Task: estimate the r²SCAN result for AlAs₆Ga₄In (P3m1).
Answer: m_e* 0.05 m_e

Task: estimate the optB88-vdW result for Li4TaBiNb2O12 (R3).
Answer: m_e* 2.41 m_e

Task: estimate the PBEsol result for CO₈Si₃ (P3m1).
Answer: m_e* 0.61 m_e

Task: estimate the rev-vdW-DF2 result for Ge₄SSe₂Te (Pm) (-0.5% uniaxial strain along [010]).
Answer: m_e* 0.25 m_e

Q: What does LDA give for tetragonal O₃SrTi (I4/mcm) (-1% biaxial strain in the (001) plane)?
A: The m_e* is 0.58 m_e.
When unstrained O3SrTi (I4/mcm) is measured, the electron mass is 1.5 m_e (single crystal, quantum oscillations).

Task: estimate the PBE+D3(BJ) result for CuGaCl4 (P2/m).
Answer: m_e* 0.68 m_e

Task: estimate the PBE result for rock-salt NaBr (Fm-3m) (at 3 GPa).
Answer: m_e* 0.30 m_e

Q: What does r²SCAN give for Ge₂N₂O (Cmc2₁) (-1.5% uniaxial strain along [001], other dimensions held)?
A: The m_e* is 0.32 m_e.

Q: What does r2SCAN+rVV10 give for AsBiGe₂Te₅ (P3m1)?
A: The m_e* is 0.11 m_e.

Task: estimate the PBEsol result for a sheet of Ga4SeS3.
Answer: m_e* 0.20 m_e

Q: What does PBEsol give for O₆SnSr₂Zr (P4/m)?
A: The m_e* is 0.44 m_e.

Task: estimate the PBE result for TlAg3Se2 (C2/m) (-2.4% biaxial strain in the (001) plane) (remark: doubtful: the gap is so narrow that the bands may be inverted).
Answer: m_e* 0.24 m_e

Task: estimate the RPBE result for Si2As3PO14 (P1) (+1% biaxial strain in the (001) plane).
Answer: m_e* 0.49 m_e

Q: What does LDA give for Al₂N₅Sc₃ (C2/m)?
A: The m_e* is 0.31 m_e.

Q: What does TPSS give for Al₂BP₃ (P3m1)?
A: The m_e* is 0.36 m_e.

Q: What does PBE give for SSeTe₂Zn₄ (R3m)?
A: The m_e* is 0.09 m_e.